{"compound": "GeV4S8", "space_group": "F-43m", "measured": "density 3.932 g/cm³ (cubic, calculated from X-ray cell), bulk modulus 105 GPa (give or take 4, at room temperature, by x-ray diffraction under pressure, on a powder)", "method": "DFT (r2SCAN)", "shear modulus [GPa]": 46.1, "elastic modulus (E) [GPa]": 111, "Poisson's ratio ν": 0.21, "density ρ [g/cm^3]": 3.77, "bulk modulus −V(∂P/∂V) [GPa]": 63.7, "elastic anisotropy (universal index)": 0.10}
{"compound": "MgAmSi2O6", "space_group": "C2/c", "method": "DFT (r2SCAN)", "computed band gap [eV]": 0.6}
{"compound": "Rb2HgZn3F12", "space_group": "P21/m", "method": "DFT (r2SCAN)", "Bader volume averaged over Rb sites [Å^3]": 27.7, "Bader volume averaged over Hg sites [Å^3]": 15.7, "Bader volume averaged over Zn sites [Å^3]": 7.8, "Bader volume averaged over F sites [Å^3]": 14.6}
{"compound": "C12H13F3N2O4", "space_group": "P21", "method": "r²SCAN+rVV10", "volume per atom [Å³/atom]": 9}
{"compound": "Li4Br3F", "space_group": "Pmn21", "method": "DFT (r2SCAN)", "E above hull [meV atom⁻¹]": 48, "E_coh per atom [eV/atom]": 3.45, "density ρ [g/cm^3]": 2.93}
{"compound": "AcAlV2O8", "space_group": "P-3m1", "method": "DFT (r2SCAN)", "computed direct band gap [eV]": 3.65, "computed band gap in the presence of spin-orbit coupling [eV]": 3.62}
{"compound": "V3PtN", "space_group": "C2/m", "method": "DFT (r2SCAN)", "number of 3d electrons per vanadium atom in filled states": 3.8, "band center ε_3d − E_F of occupied V states [eV]": -2.23, "number of 5d electrons per platinum atom in filled states": 8.8, "band center ε_5d − E_F of occupied Pt states [eV]": -4.14, "number of 2p electrons per nitrogen atom in filled states": 4.1, "band center ε_2p − E_F of occupied N states [eV]": -6.52}
{"compound": "Ca9O2F14", "space_group": "P-3", "method": "DFT (r2SCAN)", "mean Bader charge on calcium atoms [e]": 1.65, "mean Bader charge on oxygen atoms [e]": -1.45, "mean Bader charge on fluorine atoms [e]": -0.86}
{"compound": "MgCoSi2O6 orthopyroxene", "method": "r²SCAN+U", "number of 3d electrons per cobalt atom in filled states": 7.2, "cobalt 3d band centre (filled states only, valence band top at zero) [eV]": -2.28, "number of 3p electrons per silicon atom in filled states": 0.9, "silicon 3p band centre (filled states only, valence band top at zero) [eV]": -5.11, "number of 2p electrons per oxygen atom in filled states": 5.2, "oxygen 2p band centre (filled states only, valence band top at zero) [eV]": -3.34}
{"compound": "Na2LiAgCl4", "space_group": "Imma", "method": "DFT (r2SCAN)", "Bader volume averaged over Na sites [Å^3]": 9.0, "Bader volume averaged over Li sites [Å^3]": 4.0, "Bader volume averaged over Ag sites [Å^3]": 19.2, "Bader volume averaged over Cl sites [Å^3]": 31.2}
{"compound": "lukechangite-(Ce) (Na3Ce2(CO3)4F)", "method": "r²SCAN+U", "mean Bader charge on sodium atoms [e]": 0.90, "mean Bader charge on cerium atoms [e]": 2.29, "mean Bader charge on carbon atoms [e]": 2.36, "mean Bader charge on oxygen atoms [e]": -1.33, "mean Bader charge on fluorine atoms [e]": -0.81}
{"compound": "Ca2PdPt2", "space_group": "Immm", "method": "DFT (r2SCAN)", "electronic density of states at the Fermi level N(E_F) [per eV per atom]": 0.36}